{"compound": "AlB2N2P", "space_group": "Imm2", "method": "PET-OMAD-S (machine-learned potential)", "atomic volume [Å3/atom]": 13}
{"compound": "Ta3Nb3CN5", "space_group": "Cm", "method": "PBEsol", "atomic volume [Å3/atom]": 11}
{"compound": "ZnGe2O5", "space_group": "Cmcm", "method": "rigid-ion Morse (force field)", "atomic volume [Å3/atom]": 11}
{"compound": "SnGeSb4Te8", "space_group": "R-3m", "system": "under 3 GPa", "method": "LDA", "atomic volume [Å3/atom]": 29}
{"compound": "L21 SnNi2Mn", "experiment": "volume 13.91 Å³/atom (diffraction)", "method": "PBEsol", "atomic volume [Å3/atom]": 13}
{"compound": "wurtzite cadmium(II) telluride", "space_group": "P6_3mc", "system": "biaxially strained by -1% in the (0001) plane", "experiment": "unstrained CdTe (F-43m): volume 34.01 Å³/atom (diffraction)", "method": "LDA", "atomic volume [Å3/atom]": 33}
{"compound": "β-indium(II) selenide", "method": "vdW-DF-cx", "atomic volume [Å3/atom]": 30}
{"compound": "indium gallium aluminum nitride (InGaAl2N4)", "space_group": "P-42m", "system": "-1% [100] uniaxial strain", "method": "PBE", "atomic volume [Å3/atom]": 12}
{"compound": "magnesium zinc oxide (Mg3ZnO4)", "space_group": "Imm2", "system": "+2% [100] uniaxial strain", "method": "rigid-ion Morse (force field)", "atomic volume [Å3/atom]": 11}
{"compound": "Ta-W-Co compound TaWCo6", "space_group": "P-6m2", "system": "-3% [0001] uniaxial strain", "method": "PET-OMat-S (machine-learned potential)", "atomic volume [Å3/atom]": 12}
{"compound": "Co-Ag compound Co2Ag", "space_group": "I4/mmm", "system": "biaxially strained by -2.4% in the (001) plane", "method": "MACE-MPA-0 (machine-learned potential)", "atomic volume [Å3/atom]": 13}
{"compound": "rocksalt caesium chloride", "experiment": "volume 43.24 Å³/atom (diffraction)", "method": "PBEsol", "atomic volume [Å3/atom]": 41}
{"compound": "Hf3Ge3N8", "space_group": "R-3m", "method": "PBEsol", "atomic volume [Å3/atom]": 12}
{"compound": "Ge5Sn3", "space_group": "P3m1", "system": "-1.2% [0001] uniaxial strain", "method": "PBE", "atomic volume [Å3/atom]": 28}
{"compound": "SnSi4C5", "space_group": "R3m", "method": "PBE", "atomic volume [Å3/atom]": 12}
{"compound": "magnesium gallium nitride (MgGa2N2)", "space_group": "R-3m", "method": "MACE-MPA-0 (machine-learned potential)", "atomic volume [Å3/atom]": 12}
{"compound": "C", "space_group": "Fd-3m", "system": "+2.4% biaxial strain in the (001) plane", "experiment": "unstrained C (Fd-3m): volume 5.67 Å³/atom (323 K, diffraction)", "method": "PBEsol", "atomic volume [Å3/atom]": 6}
{"compound": "titanium niobium oxide (TiNbO4)", "space_group": "I-4m2", "method": "WC", "atomic volume [Å3/atom]": 12}
{"compound": "LiYCu4", "space_group": "F-43m", "method": "PBE", "atomic volume [Å3/atom]": 15}
{"compound": "yttrium monoaluminate", "space_group": "C2/m", "experiment": "YAlO3 (P63/mmc): volume 12.34 Å³/atom (diffraction)", "method": "PBE", "atomic volume [Å3/atom]": 12}
{"compound": "indium vanadium telluride (InVTe4)", "space_group": "P-6m2", "system": "non-spin-polarized", "method": "PBE+D3(BJ)", "atomic volume [Å3/atom]": 26}
{"compound": "SnGeSiN4", "space_group": "Pm", "system": "biaxially strained by -1.5% in the (100) plane", "method": "PBE", "atomic volume [Å3/atom]": 13}
{"compound": "indium yttrium aluminum nitride (InY2AlN4)", "space_group": "P-4m2", "system": "+1% [100] uniaxial strain", "method": "r2SCAN", "atomic volume [Å3/atom]": 15}
{"compound": "PbCsBr2I", "space_group": "P4/mmm", "system": "-0.8% [110] uniaxial strain", "method": "PET-MAD-S 1.6 (machine-learned potential)", "atomic volume [Å3/atom]": 45}